First-principles data

Formula, Symmetry, Functional, Bulk modulus [GPa], measured
Bi2 Ni1 Zr4, No. 140, r2SCAN, 86, -
Cu2 Ga1 Ni1 Sc4, No. 166, r2SCAN, 98, -
FeCoZnGe, I-4m2, r2SCAN, 152, -
Au3 Ga1 In2, No. 63, r2SCAN, 89, -
BaAgIn6, P4/mmm, r2SCAN, 45, -
Ga2 Se3, No. 178, r2SCAN+rVV10, 38, "Ga2 Se3 (Cc): bulk modulus = 51 GPa (powder, high-pressure X-ray diffraction)"
Cs2VF6, Immm, r2SCAN+U, 18, -
Ag1 Al3 Sn2 Y3, No. 189, r2SCAN, 77, -
Ba1 F1 Sc1 Se2, No. 123, r2SCAN, 66, -
P6 Sn2 Sr5, No. 55, r2SCAN+rVV10, 50, -
La3CuAu3, Imm2, r2SCAN, 69, -
Mg4 Mn1 Se1 Te4, No. 82, r2SCAN+rVV10, 42, -
Sb2 Si1 Zr1, No. 6, r2SCAN, 89, -
Cu15Ti2V3S20, P-42m, r2SCAN, 43, -
C17H13CuN3O6, C2, r2SCAN+rVV10, 23, -
Au1 Ba1 Ge3 Sr1, No. 69, r2SCAN, 56, -
Mg1 Ni1 Ti1, No. 129, r2SCAN, 80, -
Ba4 Ca2 Sr1, No. 166, r2SCAN, 11, -
Ni2 Pt1 Rh1, No. 119, r2SCAN, 236, -
Co5Ni, Amm2, r2SCAN, 227, -
La3 S6 Sc1, No. 148, r2SCAN+rVV10, 63, -
Cu1 Ga1 Sc1, No. 12, r2SCAN, 104, -
Ag1 Ba1 F6 In1, No. 149, r2SCAN, 50, -
In5 Ru1 Sc1, No. 123, r2SCAN, 83, -